Computed values

Al2BeN4Si in #82, temperature: 300 by r²SCAN -> r2SCAN Boltzmann-transport lattice thermal conductivity κl along the best-conducting direction at 300 K 136.50 W/m-K, κL (avg., isotopically pure, 300 K, r2SCAN-BTE) 133.76 W/m-K, four-phonon scattering rate of heat-carrying phonons normalized to their total rate at 300 K (Boltzmann equation, r2SCAN functional) 2.0 %, phonon MFP at 50% of cumulative κL at 300 K from the Boltzmann transport equation with r2SCAN 179.9 nm, BTE-calculated LTC along the a axis at 300 K using r2SCAN 136.50 W/m-K, lattice thermal conductivity along the b axis at 300 K (BTE, r2SCAN) 136.50 W/m-K
CdAsP in I212121, temperature: 300 by r²SCAN -> r2SCAN Boltzmann-transport lattice thermal conductivity κl along the best-conducting direction at 300 K 5.54 W/m-K, κL (avg., isotopically pure, 300 K, r2SCAN-BTE) 4.25 W/m-K, four-phonon scattering rate of heat-carrying phonons normalized to their total rate at 300 K (Boltzmann equation, r2SCAN functional) 8.0 %, phonon MFP at 50% of cumulative κL at 300 K from the Boltzmann transport equation with r2SCAN 70.7 nm, BTE-calculated LTC along the a axis at 300 K using r2SCAN 3.15 W/m-K, lattice thermal conductivity along the b axis at 300 K (BTE, r2SCAN) 3.93 W/m-K
GeMgO6Te in #149, temperature: 300 by r²SCAN -> r2SCAN Boltzmann-transport lattice thermal conductivity κl along the best-conducting direction at 300 K 16.24 W/m-K, κL (avg., isotopically pure, 300 K, r2SCAN-BTE) 13.55 W/m-K, four-phonon scattering rate of heat-carrying phonons normalized to their total rate at 300 K (Boltzmann equation, r2SCAN functional) 3.5 %, phonon MFP at 50% of cumulative κL at 300 K from the Boltzmann transport equation with r2SCAN 43.4 nm, BTE-calculated LTC along the a axis at 300 K using r2SCAN 16.24 W/m-K, lattice thermal conductivity along the b axis at 300 K (BTE, r2SCAN) 16.24 W/m-K
CsKSb in #62, temperature: 300 by r2SCAN+rVV10 -> r2SCAN Boltzmann-transport lattice thermal conductivity κl along the best-conducting direction at 300 K 0.47 W/m-K, κL (avg., isotopically pure, 300 K, r2SCAN-BTE) 0.39 W/m-K, four-phonon scattering rate of heat-carrying phonons normalized to their total rate at 300 K (Boltzmann equation, r2SCAN functional) 12.5 %, phonon MFP at 50% of cumulative κL at 300 K from the Boltzmann transport equation with r2SCAN 11.6 nm, BTE-calculated LTC along the a axis at 300 K using r2SCAN 0.28 W/m-K, lattice thermal conductivity along the b axis at 300 K (BTE, r2SCAN) 0.47 W/m-K
Te8S in C2, temperature: 300 by r2SCAN+rVV10 -> r2SCAN Boltzmann-transport lattice thermal conductivity κl along the best-conducting direction at 300 K 1.50 W/m-K, κL (avg., isotopically pure, 300 K, r2SCAN-BTE) 1.12 W/m-K, four-phonon scattering rate of heat-carrying phonons normalized to their total rate at 300 K (Boltzmann equation, r2SCAN functional) 7.6 %, phonon MFP at 50% of cumulative κL at 300 K from the Boltzmann transport equation with r2SCAN 20.0 nm, BTE-calculated LTC along the a axis at 300 K using r2SCAN 1.00 W/m-K, lattice thermal conductivity along the b axis at 300 K (BTE, r2SCAN) 0.83 W/m-K
LiSe2V in #194, temperature: 300 by r²SCAN (remark: without scattering by spins) -> r2SCAN Boltzmann-transport lattice thermal conductivity κl along the best-conducting direction at 300 K 9.04 W/m-K, κL (avg., isotopically pure, 300 K, r2SCAN-BTE) 7.11 W/m-K, BTE-calculated LTC along the a axis at 300 K using r2SCAN 9.04 W/m-K, lattice thermal conductivity along the b axis at 300 K (BTE, r2SCAN) 9.04 W/m-K, lattice thermal conductivity along [001] at 300 K obtained by solving the BTE with r2SCAN force constants 2.04 W/m-K
HfMg6O10V2 in #11, temperature: 300 by r²SCAN (remark: without scattering by spins) -> r2SCAN Boltzmann-transport lattice thermal conductivity κl along the best-conducting direction at 300 K 15.44 W/m-K, κL (avg., isotopically pure, 300 K, r2SCAN-BTE) 10.64 W/m-K, BTE-calculated LTC along the a axis at 300 K using r2SCAN 10.90 W/m-K, lattice thermal conductivity along the b axis at 300 K (BTE, r2SCAN) 15.44 W/m-K, lattice thermal conductivity along [001] at 300 K obtained by solving the BTE with r2SCAN force constants 3.69 W/m-K
MgAlRhO4 in Imma, temperature: 300, grain: 20 by r²SCAN -> r2SCAN Boltzmann-transport lattice thermal conductivity κl along the best-conducting direction at 300 K 52.67 W/m-K, κL (avg., isotopically pure, 300 K, r2SCAN-BTE) 46.54 W/m-K, four-phonon scattering rate of heat-carrying phonons normalized to their total rate at 300 K (Boltzmann equation, r2SCAN functional) 2.4 %, phonon MFP at 50% of cumulative κL at 300 K from the Boltzmann transport equation with r2SCAN 158.6 nm, BTE-calculated LTC along the a axis at 300 K using r2SCAN 40.16 W/m-K, lattice thermal conductivity along the b axis at 300 K (BTE, r2SCAN) 52.67 W/m-K
AlS in #166, temperature: 300 by r2SCAN+rVV10 -> r2SCAN Boltzmann-transport lattice thermal conductivity κl along the best-conducting direction at 300 K 43.74 W/m-K, κL (avg., isotopically pure, 300 K, r2SCAN-BTE) 30.49 W/m-K, four-phonon scattering rate of heat-carrying phonons normalized to their total rate at 300 K (Boltzmann equation, r2SCAN functional) 9.5 %, phonon MFP at 50% of cumulative κL at 300 K from the Boltzmann transport equation with r2SCAN 89.0 nm, BTE-calculated LTC along the a axis at 300 K using r2SCAN 43.74 W/m-K, lattice thermal conductivity along the b axis at 300 K (BTE, r2SCAN) 43.74 W/m-K
IrLaRu3Sn6Te6 in #148, temperature: 300 by r²SCAN -> r2SCAN Boltzmann-transport lattice thermal conductivity κl along the best-conducting direction at 300 K 0.67 W/m-K, κL (avg., isotopically pure, 300 K, r2SCAN-BTE) 0.65 W/m-K, four-phonon scattering rate of heat-carrying phonons normalized to their total rate at 300 K (Boltzmann equation, r2SCAN functional) 21.6 %, phonon MFP at 50% of cumulative κL at 300 K from the Boltzmann transport equation with r2SCAN 2.1 nm, BTE-calculated LTC along the a axis at 300 K using r2SCAN 0.62 W/m-K, lattice thermal conductivity along the b axis at 300 K (BTE, r2SCAN) 0.62 W/m-K
4H-ZnS in P63mc, temperature: 300 by r²SCAN -> r2SCAN Boltzmann-transport lattice thermal conductivity κl along the best-conducting direction at 300 K 31.51 W/m-K, κL (avg., isotopically pure, 300 K, r2SCAN-BTE) 33.64 W/m-K, four-phonon scattering rate of heat-carrying phonons normalized to their total rate at 300 K (Boltzmann equation, r2SCAN functional) 17.6 %, phonon MFP at 50% of cumulative κL at 300 K from the Boltzmann transport equation with r2SCAN 332.1 nm, BTE-calculated LTC along the a axis at 300 K using r2SCAN 31.51 W/m-K, lattice thermal conductivity along the b axis at 300 K (BTE, r2SCAN) 31.51 W/m-K [experiment: ZnS (wurtzite, P63mc): thermal conductivity 27 W/(m K) (in the basal plane)]
GaAlSi2As2 in P3m1, temperature: 300 by r²SCAN -> r2SCAN Boltzmann-transport lattice thermal conductivity κl along the best-conducting direction at 300 K 53.10 W/m-K, κL (avg., isotopically pure, 300 K, r2SCAN-BTE) 47.93 W/m-K, four-phonon scattering rate of heat-carrying phonons normalized to their total rate at 300 K (Boltzmann equation, r2SCAN functional) 9.2 %, phonon MFP at 50% of cumulative κL at 300 K from the Boltzmann transport equation with r2SCAN 185.3 nm, BTE-calculated LTC along the a axis at 300 K using r2SCAN 53.10 W/m-K, lattice thermal conductivity along the b axis at 300 K (BTE, r2SCAN) 53.10 W/m-K
InPSe3Zn3 in #160, temperature: 300 by r2SCAN+rVV10 -> r2SCAN Boltzmann-transport lattice thermal conductivity κl along the best-conducting direction at 300 K 14.55 W/m-K, κL (avg., isotopically pure, 300 K, r2SCAN-BTE) 14.20 W/m-K, four-phonon scattering rate of heat-carrying phonons normalized to their total rate at 300 K (Boltzmann equation, r2SCAN functional) 17.1 %, phonon MFP at 50% of cumulative κL at 300 K from the Boltzmann transport equation with r2SCAN 120.8 nm, BTE-calculated LTC along the a axis at 300 K using r2SCAN 14.55 W/m-K, lattice thermal conductivity along the b axis at 300 K (BTE, r2SCAN) 14.55 W/m-K
beta-HfMo2O8 in #15 by r²SCAN -> r2SCAN Boltzmann-transport lattice thermal conductivity κl along the best-conducting direction at 300 K 3.01 W/m-K, r2SCAN lattice thermal conductivity to linear CTE ratio κL/α at 300 K 0.37 MW/m
YWB4 in Pbam, temperature: 300 by r²SCAN -> r2SCAN Boltzmann-transport lattice thermal conductivity κl along the best-conducting direction at 300 K 55.40 W/m-K, κL (avg., isotopically pure, 300 K, r2SCAN-BTE) 44.54 W/m-K, four-phonon scattering rate of heat-carrying phonons normalized to their total rate at 300 K (Boltzmann equation, r2SCAN functional) 1.7 %, phonon MFP at 50% of cumulative κL at 300 K from the Boltzmann transport equation with r2SCAN 248.3 nm, BTE-calculated LTC along the a axis at 300 K using r2SCAN 37.17 W/m-K, lattice thermal conductivity along the b axis at 300 K (BTE, r2SCAN) 33.59 W/m-K
Co3LaO6 in #63, temperature: 300 by r²SCAN -> r2SCAN Boltzmann-transport lattice thermal conductivity κl along the best-conducting direction at 300 K 49.61 W/m-K, κL (avg., isotopically pure, 300 K, r2SCAN-BTE) 34.72 W/m-K, four-phonon scattering rate of heat-carrying phonons normalized to their total rate at 300 K (Boltzmann equation, r2SCAN functional) 2.5 %, phonon MFP at 50% of cumulative κL at 300 K from the Boltzmann transport equation with r2SCAN 41.9 nm, BTE-calculated LTC along the a axis at 300 K using r2SCAN 41.02 W/m-K, lattice thermal conductivity along the b axis at 300 K (BTE, r2SCAN) 49.61 W/m-K
AlRu4SiTaTi in #160, temperature: 300 by r²SCAN (remark: without scattering by electrons) -> r2SCAN Boltzmann-transport lattice thermal conductivity κl along the best-conducting direction at 300 K 16.82 W/m-K, κL (avg., isotopically pure, 300 K, r2SCAN-BTE) 17.20 W/m-K, BTE-calculated LTC along the a axis at 300 K using r2SCAN 16.82 W/m-K, lattice thermal conductivity along the b axis at 300 K (BTE, r2SCAN) 16.82 W/m-K, lattice thermal conductivity along [001] at 300 K obtained by solving the BTE with r2SCAN force constants 13.09 W/m-K
Cl2Hf in #194, temperature: 300 by r2SCAN+rVV10 -> r2SCAN Boltzmann-transport lattice thermal conductivity κl along the best-conducting direction at 300 K 69.93 W/m-K, κL (avg., isotopically pure, 300 K, r2SCAN-BTE) 52.01 W/m-K, four-phonon scattering rate of heat-carrying phonons normalized to their total rate at 300 K (Boltzmann equation, r2SCAN functional) 7.2 %, phonon MFP at 50% of cumulative κL at 300 K from the Boltzmann transport equation with r2SCAN 153.9 nm, BTE-calculated LTC along the a axis at 300 K using r2SCAN 69.93 W/m-K, lattice thermal conductivity along the b axis at 300 K (BTE, r2SCAN) 69.93 W/m-K
LaO6SbSi in #149, temperature: 300 by r²SCAN -> r2SCAN Boltzmann-transport lattice thermal conductivity κl along the best-conducting direction at 300 K 9.62 W/m-K, κL (avg., isotopically pure, 300 K, r2SCAN-BTE) 8.97 W/m-K, four-phonon scattering rate of heat-carrying phonons normalized to their total rate at 300 K (Boltzmann equation, r2SCAN functional) 4.2 %, phonon MFP at 50% of cumulative κL at 300 K from the Boltzmann transport equation with r2SCAN 30.0 nm, BTE-calculated LTC along the a axis at 300 K using r2SCAN 9.62 W/m-K, lattice thermal conductivity along the b axis at 300 K (BTE, r2SCAN) 9.62 W/m-K
rhombohedral LaAlO3 in R-3c, temperature: 300 by r²SCAN -> r2SCAN Boltzmann-transport lattice thermal conductivity κl along the best-conducting direction at 300 K 11.48 W/m-K, κL (avg., isotopically pure, 300 K, r2SCAN-BTE) 10.17 W/m-K, four-phonon scattering rate of heat-carrying phonons normalized to their total rate at 300 K (Boltzmann equation, r2SCAN functional) 9.7 %, phonon MFP at 50% of cumulative κL at 300 K from the Boltzmann transport equation with r2SCAN 4.2 nm, BTE-calculated LTC along the a axis at 300 K using r2SCAN 9.49 W/m-K, lattice thermal conductivity along the b axis at 300 K (BTE, r2SCAN) 9.49 W/m-K [experiment: thermal conductivity 11.5 W/(m K) (295 K, dc heated bar)]
Si2Te3 in #5, temperature: 300 by r2SCAN+rVV10 -> r2SCAN Boltzmann-transport lattice thermal conductivity κl along the best-conducting direction at 300 K 1.11 W/m-K, κL (avg., isotopically pure, 300 K, r2SCAN-BTE) 0.90 W/m-K, four-phonon scattering rate of heat-carrying phonons normalized to their total rate at 300 K (Boltzmann equation, r2SCAN functional) 20.2 %, phonon MFP at 50% of cumulative κL at 300 K from the Boltzmann transport equation with r2SCAN 38.6 nm, BTE-calculated LTC along the a axis at 300 K using r2SCAN 1.01 W/m-K, lattice thermal conductivity along the b axis at 300 K (BTE, r2SCAN) 1.11 W/m-K
CsInSi7Te12 in #1, temperature: 300 by r²SCAN -> r2SCAN Boltzmann-transport lattice thermal conductivity κl along the best-conducting direction at 300 K 0.19 W/m-K, κL (avg., isotopically pure, 300 K, r2SCAN-BTE) 0.18 W/m-K, four-phonon scattering rate of heat-carrying phonons normalized to their total rate at 300 K (Boltzmann equation, r2SCAN functional) 29.5 %, phonon MFP at 50% of cumulative κL at 300 K from the Boltzmann transport equation with r2SCAN 7.5 nm, BTE-calculated LTC along the a axis at 300 K using r2SCAN 0.16 W/m-K, lattice thermal conductivity along the b axis at 300 K (BTE, r2SCAN) 0.18 W/m-K
Mg3O8V2 in #166, temperature: 300 by r²SCAN -> r2SCAN Boltzmann-transport lattice thermal conductivity κl along the best-conducting direction at 300 K 10.29 W/m-K, κL (avg., isotopically pure, 300 K, r2SCAN-BTE) 9.15 W/m-K, four-phonon scattering rate of heat-carrying phonons normalized to their total rate at 300 K (Boltzmann equation, r2SCAN functional) 4.9 %, phonon MFP at 50% of cumulative κL at 300 K from the Boltzmann transport equation with r2SCAN 31.4 nm, BTE-calculated LTC along the a axis at 300 K using r2SCAN 8.46 W/m-K, lattice thermal conductivity along the b axis at 300 K (BTE, r2SCAN) 8.46 W/m-K
Li2CuVS4 in P222 by r²SCAN -> r2SCAN Boltzmann-transport lattice thermal conductivity κl along the best-conducting direction at 300 K 9.48 W/m-K
GePbSnTe3 in #8, temperature: 300 by r²SCAN -> r2SCAN Boltzmann-transport lattice thermal conductivity κl along the best-conducting direction at 300 K 0.96 W/m-K, κL (avg., isotopically pure, 300 K, r2SCAN-BTE) 0.83 W/m-K, four-phonon scattering rate of heat-carrying phonons normalized to their total rate at 300 K (Boltzmann equation, r2SCAN functional) 15.3 %, phonon MFP at 50% of cumulative κL at 300 K from the Boltzmann transport equation with r2SCAN 6.4 nm, BTE-calculated LTC along the a axis at 300 K using r2SCAN 0.83 W/m-K, lattice thermal conductivity along the b axis at 300 K (BTE, r2SCAN) 0.93 W/m-K
BaGeP2 in #122, temperature: 300 by r2SCAN+rVV10 -> r2SCAN Boltzmann-transport lattice thermal conductivity κl along the best-conducting direction at 300 K 1.88 W/m-K, κL (avg., isotopically pure, 300 K, r2SCAN-BTE) 1.65 W/m-K, four-phonon scattering rate of heat-carrying phonons normalized to their total rate at 300 K (Boltzmann equation, r2SCAN functional) 14.8 %, phonon MFP at 50% of cumulative κL at 300 K from the Boltzmann transport equation with r2SCAN 23.5 nm, BTE-calculated LTC along the a axis at 300 K using r2SCAN 1.88 W/m-K, lattice thermal conductivity along the b axis at 300 K (BTE, r2SCAN) 1.88 W/m-K
AlAs4CuSi2 in #82, temperature: 300 by r²SCAN -> r2SCAN Boltzmann-transport lattice thermal conductivity κl along the best-conducting direction at 300 K 32.26 W/m-K, κL (avg., isotopically pure, 300 K, r2SCAN-BTE) 31.50 W/m-K, four-phonon scattering rate of heat-carrying phonons normalized to their total rate at 300 K (Boltzmann equation, r2SCAN functional) 11.5 %, phonon MFP at 50% of cumulative κL at 300 K from the Boltzmann transport equation with r2SCAN 359.9 nm, BTE-calculated LTC along the a axis at 300 K using r2SCAN 32.26 W/m-K, lattice thermal conductivity along the b axis at 300 K (BTE, r2SCAN) 32.26 W/m-K
wurtzite GaSb, temperature: 300 by r²SCAN -> r2SCAN Boltzmann-transport lattice thermal conductivity κl along the best-conducting direction at 300 K 30.80 W/m-K, κL (avg., isotopically pure, 300 K, r2SCAN-BTE) 30.11 W/m-K, four-phonon scattering rate of heat-carrying phonons normalized to their total rate at 300 K (Boltzmann equation, r2SCAN functional) 17.2 %, phonon MFP at 50% of cumulative κL at 300 K from the Boltzmann transport equation with r2SCAN 322.2 nm, BTE-calculated LTC along the a axis at 300 K using r2SCAN 30.80 W/m-K, lattice thermal conductivity along the b axis at 300 K (BTE, r2SCAN) 30.80 W/m-K [experiment: GaSb (zincblende, F-43m): thermal conductivity 0.35 W/(cm K) (300 K)]
Ca3N2 in Pbca, temperature: 300 by r²SCAN -> r2SCAN Boltzmann-transport lattice thermal conductivity κl along the best-conducting direction at 300 K 4.90 W/m-K, κL (avg., isotopically pure, 300 K, r2SCAN-BTE) 4.52 W/m-K, four-phonon scattering rate of heat-carrying phonons normalized to their total rate at 300 K (Boltzmann equation, r2SCAN functional) 3.0 %, phonon MFP at 50% of cumulative κL at 300 K from the Boltzmann transport equation with r2SCAN 35.2 nm, BTE-calculated LTC along the a axis at 300 K using r2SCAN 4.90 W/m-K, lattice thermal conductivity along the b axis at 300 K (BTE, r2SCAN) 4.34 W/m-K
MoS2Te2W in #51 by r2SCAN+rVV10 -> r2SCAN Boltzmann-transport lattice thermal conductivity κl along the best-conducting direction at 300 K 40.51 W/m-K
Bi6IrO12 in R-3, temperature: 300 by r²SCAN (remark: without scattering by spins) -> r2SCAN Boltzmann-transport lattice thermal conductivity κl along the best-conducting direction at 300 K 2.38 W/m-K, κL (avg., isotopically pure, 300 K, r2SCAN-BTE) 1.93 W/m-K, BTE-calculated LTC along the a axis at 300 K using r2SCAN 1.71 W/m-K, lattice thermal conductivity along the b axis at 300 K (BTE, r2SCAN) 1.71 W/m-K, lattice thermal conductivity along [001] at 300 K obtained by solving the BTE with r2SCAN force constants 2.38 W/m-K
BaHfS3 in Pnma, temperature: 300 by r2SCAN+rVV10 -> r2SCAN Boltzmann-transport lattice thermal conductivity κl along the best-conducting direction at 300 K 1.98 W/m-K, κL (avg., isotopically pure, 300 K, r2SCAN-BTE) 1.88 W/m-K, four-phonon scattering rate of heat-carrying phonons normalized to their total rate at 300 K (Boltzmann equation, r2SCAN functional) 8.8 %, phonon MFP at 50% of cumulative κL at 300 K from the Boltzmann transport equation with r2SCAN 7.8 nm, BTE-calculated LTC along the a axis at 300 K using r2SCAN 1.92 W/m-K, lattice thermal conductivity along the b axis at 300 K (BTE, r2SCAN) 1.98 W/m-K